First-principles data

1. FeCuBaAs₂ [F222, #22]: PBE volume 21.5 Å³ per atom
2. vacancy-ordered double perovskite Cs2SnCl6 [Fm-3m], at 1 GPa: r2SCAN volume 29.9 Å³ per atom [measured: Cs2SnCl6 (Fm-3m) at ambient pressure: volume = 30.97 Å³/atom (diffraction)]
3. WTiO₅ [Pmn2₁, #31], +0.8% (001) biaxial strain: PET-OMat-S (machine-learned potential) volume 13.7 Å³ per atom
4. TiTaSi₂ [R-3m, #166], -2% (0001) biaxial strain: PBEsol volume 16.1 Å³ per atom